Simulation summary

formula	symmetry	case	lab value	functional	result
B2 LuZn	-	-	-	LDA	DOS near E_F (about ±0.2 eV) 0.913 states/eV per atom; mean Fermi velocity ⟨v_F⟩ 3.680 10⁵ m/s
Al	Fm-3m	at 6 GPa	Al (Fm-3m) at ambient pressure: volume 16.41 Å³/atom (diffraction)	PET-OMat-S (machine-learned potential)	atomic volume 15 Å3/atom